Simulation summary

| crystal | symmetry | case | experiment | theory | remark | theoretical E_g [eV] |
|---|---|---|---|---|---|---|
| ordered Mg0.25Cd0.75S | Pm, No. 6 | same cell size and shape as MgZn3S4 | - | HSE06@PBE | - | 2.74 |
| ordered Ba0.5Sr0.5ZrO3 | Amm2, No. 38 | +3.38% [100]/[010] shear strain | - | PBE | - | 3.21 |
| titanium orthosilicate | C2, No. 5 | - | - | PBE0 | - | 6.18 |
| Ge2As2Te5 | P-3m1, No. 164 | (0001)-plane biaxial strain: -3% | - | LDA | - | 0.00 |
| TaVMo2O11 | R3m | on the lattice of TaNbMo2O11 | - | r2SCAN+rVV10 | - | 1.49 |
| K4ZnP2 | R-3m, No. 166 | (0001)-plane biaxial strain: +1% | - | PBEsol | - | 0.95 |
| Co3Ni | P2/m, No. 10 | - | - | r2SCAN | - | 0.00 |
| CdZn2Te3 | P3m1, No. 156 | +2% [1-100] uniaxial strain, lateral dimensions fixed | - | HSE06@PBE | - | 1.37 |
| AlSiGeTaO8 | I-4m2, No. 119 | - | - | PBEsol | - | 3.64 |
| ordered Al0.5Ga1.5O3 | Cm, No. 8 | (010)-plane biaxial strain: +1% | Al0.5Ga1.5O3 (alloy, monoclinic beta, C2/m): band gap = 5.15 eV (film, XPS energy loss onset) | PBEsol | - | 2.52 |
| SbNbO4 | Cmmm, No. 65 | at p = 4 GPa | SbNbO4 (Pna21) at ambient pressure: band gap = 3.12 eV (powder) | HSEsol | doubtful: the step to a band edge, which was taken from another method's bands, may not hold here | 0.85 |
| TaPt3S6Se2 | P2/m, No. 10 | (100)-plane biaxial strain: -2% | - | PBE+D3(BJ) | - | 0.00 |
| ordered W0.75Mo0.25S1.5Se0.5 | Imm2, No. 44 | - | - | GFN1-xTB (tight binding) | - | 1.15 |
| h-boron nitride | - | +2% [1-100] uniaxial strain, lateral dimensions fixed | unstrained BN (hexagonal, P63/mmc): band gap = 5.95 eV (single crystal, direct) | GFN1-xTB (tight binding) | - | 3.27 |
| YScGa4N6 | Cm, No. 8 | - | - | PBE | - | 2.56 |
| ordered Sn0.5Ge0.5Te | R-3m, No. 166 | - | - | PBE+D2 | - | 0.00 |